| formula | symmetry | case | theory | remark | calculated smallest valence-to-conduction band gap at the same k-point [eV] | measured |
|---|---|---|---|---|---|---|
| boron nitride | P6̄m2, #187 | - | GW (G0W0@PBE) | - | 6.125 | BN (hexagonal (layered), P63/mmc): smallest direct gap 6.42 eV (film, 300 K, photocurrent excitation spectroscopy) |
| SrTiN2 | P4/nmm | - | GW (G0W0@PBE) | - | 1.885 | band gap 1.63 eV (polycrystal, optical absorption edge) |
| Cd2 S2 Se1 Zn1 | P3m1, #156 | (0001) biaxial strain, ε = +1.5% | DFT-LDA | - | 0.516 | - |
| Na1 O2 S1 Ta1 | P4/mmm, #123 | (110) biaxial strain, ε = +2% | HSE06@PBE | - | 2.501 | - |
| zinc blende SiGe | F4̄3m, #216 | - | DFT (PBE) | - | 1.306 | - |
| GeSi3 | P3m1 | +0.8% uniaxial strain along [0001] | GW (G0W0@PBE) | - | 1.270 | - |
| Al2 As3 In2 P1 | Pmm2, #25 | - | DFT (PBEsol) | - | 0.827 | - |
| AlGaAs2 | P3m1 | on the lattice of AlGaP2 | RPBE | - | 1.173 | - |
| cubic caesium lead fluoride | Pm3̄m, #221 | - | HSE06@PBE | - | 3.320 | - |
| Al1 Cu2 Ga1 O4 | P3̄m1, #164 | - | PBEsol+D3 | - | 2.098 | - |
| SnC | P3m1 | - | DFT (PBEsol) | - | 0.659 | - |
| cesium thallium trichloride | Fm3̄m, #225 | uniaxial [111] strain of +2%, laterally clamped | mBJ | - | 2.029 | - |
| Au6GaAlF12 | R-3m | at 10 GPa | GLLB-SC | - | 0.814 | - |
| ZrSiO4 | P63mc | - | LAK | - | 4.974 | - |
| niobium(V) fluoride | I4/m, #87 | - | hybrid DFT (HSE06) | - | 6.490 | - |
| C3 Si1 Sn1 | R3m, #160 | - | DFT (PBEsol) | - | 0.230 | - |
| MgAl2H8 | P-3m1 | - | r²SCAN+rVV10 | - | 5.434 | - |
| Ga1 In1 N2 | P3m1, #156 | - | GW (G0W0@PBE) | - | 0.693 | In0.5Ga0.5N (alloy, wurtzite, P63mc): band gap 1.75 eV (film, 295 K, optical absorption) |
| HgZn4S3Se2 | Cm | +2% biaxial strain in the (0001) plane | HSE06@PBE | - | 1.170 | - |
| willemite-II trisilicon tetranitride | - | - | hybrid DFT (HSE06) | - | 5.667 | Si3N4 (Fd-3m): band gap 4.85 eV (powder, soft X-ray emission and absorption) |
| Hf1 Pt1 Si1 | F4̄3m, #216 | - | DFT (PBE) | - | 2.261 | - |
| Tl2MgZnH6 | Fm-3m | +1.6% biaxial strain in the (110) plane | HSEsol | doubtful: the step to a band edge, which was taken from another method's bands, may not hold here | 1.526 | - |
| fluorite hafnium(IV) oxide | - | - | GW (G0W0@PBE) | - | 5.515 | HfO2 (phase not stated): smallest direct gap 5.9 eV |
| Al2 C1 S1 | R3m, #160 | uniaxially strained by -0.5% along [11̄00] | HSE06@PBE | - | 2.759 | - |
| Ba1 Br1 P1 Pb1 | Pmm2, #25 | using the BaPbPI cell parameters | TPSS | - | 1.144 | - |
| Hg1 Mg1 Se2 | Pm, #6 | - | HSE06@PBE | - | 1.340 | - |
| cubic dirubidium selenide | - | - | PBE0 | - | 3.814 | - |
| Hf1 O6 Pb2 Zr1 | P4/mmm, #123 | using the Pb₂HfTiO₆ cell parameters | DFT (PBEsol) | - | 2.337 | - |
| Ge4 Li1 Rb3 | Pnma, #62 | using the K₃LiGe₄ cell parameters | PBE+D3(BJ) | - | 1.161 | - |
| Mg1 Se2 Zn1 | Cm, #8 | - | HSE06@PBE | - | 2.826 | - |
| Ag5 F13 Ti2 | C2/m, #12 | (001) biaxial strain, ε = +1.5% | DFT (PBEsol) | - | 1.793 | - |
| Al2 O7 Zr2 | C2/m, #12 | at 12 GPa | MS2 | - | 3.802 | - |